Calculated properties

Calculations on monoclinic ordered InTe<sub>0.5</sub>S<sub>0.5</sub> [Cm] with PBEsol yield a reciprocal of the direction-averaged inverse hole effective mass of 0.831 m_0. With r2SCAN, we obtain for orthorhombic Ca<sub>2</sub>SnO<sub>4</sub> [Pbam] (using the Ca<sub>2</sub>PbO<sub>4</sub> cell parameters) (remark: doubtful) a reciprocal of the direction-averaged inverse hole effective mass of 2.069 m_0. With optB88-vdW, we obtain for orthorhombic Ag<sub>2</sub>PbGeTe<sub>4</sub> [Ama2] (-0.8% biaxial strain parallel to (001)) (remark: doubtful) a reciprocal of the direction-averaged inverse hole effective mass of 0.281 m_0. With PBE, we obtain for zinc-blende CdS [F-43m] (+3% biaxial strain in the (111) plane, other dimensions held) a reciprocal of the direction-averaged inverse hole effective mass of 0.297 m_0, an energy difference ΔE with respect to the unstrained lattice of 16.86 meV per atom and an avg. in-plane stress (+ = tension) of 3.288 GPa. Measurements on unstrained CdS (P63mc) find a hole mass of 0.8 m_e (density-of-states). With PBEsol, we obtain for trigonal GaAlBN<sub>3</sub> [P3m1] (external pressure of 1.5 GPa) a reciprocal of the direction-averaged inverse hole effective mass of 0.649 m_0. With PBEsol, we obtain for Na3PAs2Br2 [Fmm2] (remark: doubtful) a reciprocal of the direction-averaged inverse hole effective mass of 0.607 m_0. Calculations on cubic K<sub>3</sub>Bi with PBE (remark: doubtful) yield a reciprocal of the direction-averaged inverse hole effective mass of 0.173 m_0. With r2SCAN+rVV10, we obtain for monoclinic Th<sub>2</sub>N<sub>2</sub>BrCl [P2<sub>1</sub>/m] (+1.5% biaxial strain parallel to (001)) (remark: doubtful) a reciprocal of the direction-averaged inverse hole effective mass of 1.139 m_0. Calculations on Cs2SiP2 [Ibam] (-0.5% uniaxial strain along [010]) with PBEsol yield a reciprocal of the direction-averaged inverse hole effective mass of 0.718 m_0, an energy difference ΔE with respect to the unstrained lattice of 0.083 meV per atom and a uniaxial stress σ (positive in tension) of -0.156 GPa. With PBE, we obtain for CdZn3O4 [Cm] (+2% uniaxial strain along [100]) (remark: doubtful: the gap is so narrow that the bands may be inverted) a reciprocal of the direction-averaged inverse hole effective mass of 0.221 m_0. Calculations on hexagonal GaN [P6<sub>3</sub>/mmc] with LDA yield a reciprocal of the direction-averaged inverse hole effective mass of 1.550 m_0. In experiments on GaN (wurtzite, P63mc), the hole mass is 0.8 m_e (approximate). With SCAN, we obtain for tetragonal KBiSn<sub>2</sub>O<sub>6</sub> [P4/mmm] (remark: doubtful) a reciprocal of the direction-averaged inverse hole effective mass of 1.644 m_0. Calculations on trigonal ordered GaSe<sub>0.25</sub>S<sub>0.75</sub> [P3m1] with PBEsol+D3 yield a reciprocal of the direction-averaged inverse hole effective mass of 0.320 m_0. With GLLB-SC, we obtain for 2H-WSe<sub>2</sub> [P6<sub>3</sub>/mmc] (-2% biaxial strain parallel to (0001)) (remark: doubtful) a reciprocal of the direction-averaged inverse hole effective mass of 0.552 m_0. Experiment gives WSe2 (monolayer, P63/mmc) a hole mass of 0.45 m_e (monolayer, temperature dependence of Shubnikov-de Haas oscillation amplitude). With PW91, we obtain for orthorhombic Cd<sub>2</sub>ZnTe<sub>3</sub> [Imm2] a reciprocal of the direction-averaged inverse hole effective mass of 0.174 m_0. With PBEsol+D3(BJ), we obtain for a 2D form of ordered GaTe₀.₂₅Se₀.₂₅S₀.₅ (+4% in-plane biaxial strain) a reciprocal of the direction-averaged inverse hole effective mass of 0.225 m_0, an energy difference ΔE with respect to the unstrained lattice of 24.68 meV per atom and an average in-plane stress (tensile positive) of 3.187 N/m. With PBE+D3(BJ), we obtain for trigonal Na<sub>6</sub>S<sub>5</sub>O [P31m] a reciprocal of the direction-averaged inverse hole effective mass of 2.231 m_0. Calculations on tetragonal Sr<sub>2</sub>TiSnO<sub>6</sub> [I4/m] with PBEsol (remark: doubtful) yield a reciprocal of the direction-averaged inverse hole effective mass of 1.780 m_0. With PBEsol, we obtain for trigonal Zn<sub>6</sub>SSe<sub>5</sub> [P3m1] a reciprocal of the direction-averaged inverse hole effective mass of 0.285 m_0, a G<sub>Hill</sub> of 28.94 GPa, a VRH-averaged elastic modulus E of 75.82 GPa, an elastic constant C<sub>11</sub> of 107.2 GPa and an elastic constant C<sub>12</sub> of 50.64 GPa. With PBE, we obtain for RbAu3S2 [C2/m] a reciprocal of the direction-averaged inverse hole effective mass of 1.488 m_0. With GLLB-SC, we obtain for orthorhombic GeS [Pnma] (remark: doubtful: the k-points may have missed a band edge, or a crossing of bands) a reciprocal of the direction-averaged inverse hole effective mass of 0.648 m_0. Experiment gives it a hole mass of 1.59 m_e (orthorhombic layered, along b, 77 K, ARPES). With r2SCAN, we obtain for Ge7C5 [R3] a reciprocal of the direction-averaged inverse hole effective mass of 0.274 m_0. With AM05+U, we obtain for trigonal Mg<sub>2</sub>Zn<sub>2</sub>S<sub>3</sub>Se [P3m1] a reciprocal of the direction-averaged inverse hole effective mass of 0.477 m_0. With LDA, we obtain for rhombohedral ordered Ge<sub>0.125</sub>Si<sub>0.875</sub> [R3m] a reciprocal of the direction-averaged inverse hole effective mass of 0.201 m_0. With MS2, we obtain for cubic ZrO2 [Fm-3m] a reciprocal of the direction-averaged inverse hole effective mass of 0.706 m_0. Calculations on trigonal TiSi<sub>2</sub>C<sub>3</sub> [P3m1] with PBE (remark: doubtful) yield a reciprocal of the direction-averaged inverse hole effective mass of 0.792 m_0. Calculations on trigonal LiBS<sub>2</sub> [P3m1] (-1% strain applied along the [0001] axis) with PBEsol yield a reciprocal of the direction-averaged inverse hole effective mass of 0.895 m_0. With PBE+D3(BJ), we obtain for trigonal ordered GaTe<sub>0.25</sub>Se<sub>0.75</sub> [P3m1] (uniaxially strained by +1% along [0001], zero transverse strain) a reciprocal of the direction-averaged inverse hole effective mass of 0.166 m_0. Calculations on Cd2ZnSSe2 [I-4m2] with LDA yield a reciprocal of the direction-averaged inverse hole effective mass of 0.147 m_0. Calculations on Ca2Mg4SbBi3 [Cm] with LDA yield a reciprocal of the direction-averaged inverse hole effective mass of 0.150 m_0. Calculations on trigonal Ga<sub>2</sub>AlPAs<sub>2</sub> [P3m1] (+0.75% biaxial strain parallel to (11-20)) with SCAN yield a reciprocal of the direction-averaged inverse hole effective mass of 0.165 m_0, an energy difference ΔE with respect to the unstrained lattice of 1.327 meV per atom and an avg. in-plane stress (+ = tension) of 1.292 GPa. With AM05, we obtain for hexagonal TiO<sub>2</sub> [P6<sub>2</sub>22] (remark: doubtful) a reciprocal of the direction-averaged inverse hole effective mass of 1.666 m_0. Experimentally, TiO2 (anatase, I41/amd) has a hole mass of 0.8 m_e (298 K).